{"formula": "SrHfMoO6", "sg": "F-43m", "xc": "GGA-PBEsol", "mean atomic volume [A^3/atom]": 13.9}
{"formula": "Ti2ZrS6", "sg": "P-3m1", "xc": "DFT-LDA", "incompressibility [GPa]": 48}
{"formula": "ZnO", "sg": "F-43m", "case": "+2% biaxial strain in the (111) plane, other dimensions held", "xc": "PBEsol+D3(BJ)", "theoretical Eg^dir [eV]": 0.728, "expt.": "unstrained ZnO (zinc blende, F-43m): band gap 3.27 eV"}
{"formula": "cubic LiTiPd2", "sg": "Fm-3m", "xc": "GGA-PBEsol", "DOS near EF (about ±0.2 eV) [states/eV per atom]": 0.843, "Fermi velocity averaged over the Fermi surface [10⁵ m/s]": 3.769}
{"formula": "trigonal Sc2Ge2Te5", "sg": "P-3m1", "xc": "DFT-LDA", "mean atomic volume [A^3/atom]": 27.1}
{"formula": "GaS", "case": "2D slab, -1.2% in-plane biaxial strain", "xc": "r2SCAN+D4", "energy relative to the unstrained structure [meV per atom]": 3.310, "mean in-plane 2D stress (positive = tensile) [N/m]": -1.475}
{"formula": "MoMnO4", "sg": "Cmmm", "case": "at 5 GPa", "xc": "DFT-LDA", "theoretical electronic band gap [eV]": 0.00}
{"formula": "trigonal V2CN", "sg": "P-3m1", "case": "without spin polarization", "xc": "DFT-LDA", "remark": "doubtful: it includes the strain energy of another functional's geometry", "energy relative to the ferromagnetically initialized configuration [meV per V atom]": 0.07}
{"formula": "orthorhombic FePtNi2", "sg": "Pmma", "xc": "GGA-PBEsol", "mean atomic volume [A^3/atom]": 12.0}
{"formula": "tetragonal HfNbTi2O8", "sg": "P-4m2", "xc": "SevenNet-l3i5 (machine-learned potential)", "mean atomic volume [A^3/atom]": 10.7}
{"formula": "hexagonal ordered ScGa0.5Al0.5O3", "sg": "P-6m2", "xc": "GGA-PBEsol", "CBM effective mass [m₀]": 0.58}
{"formula": "Fe2AlB2 MAB phase", "xc": "GGA-PBE", "a-axis length [Å]": 2.918, "lattice constant b [Å]": 11.04, "c lattice constant [Å]": 2.867, "crystallographic density Dx [g cm⁻³]": 5.764, "nearest-neighbor distance averaged over all atoms [Å]": 2.015, "expt.": "a = 2.924, b = 11.033, c = 2.87 Å (polycrystal, on the paper's own axes)"}
{"formula": "trigonal InGa4AlP6", "sg": "P3m1", "case": "fixed InGa4AlAs6 cell", "xc": "MS2", "theoretical Eg^dir [eV]": 1.071}
{"formula": "NaAgSe", "sg": "P4/nmm", "case": "-1.5% biaxial strain in the (001) plane", "xc": "MACE-MPA-0 (machine-learned potential)", "mean atomic volume [A^3/atom]": 21.9}
{"formula": "monoclinic HgZrTa2O8", "sg": "Cm", "xc": "GGA-PBE", "remark": "doubtful", "directional harmonic mean hole mass ⟨1/mh*⟩⁻¹ [m₀]": 2.130}
{"formula": "post-perovskite CaIrO3", "case": "under 16 GPa pressure", "xc": "r²SCAN", "spin polarisation in the vicinity of the Fermi level [%]": -57.46}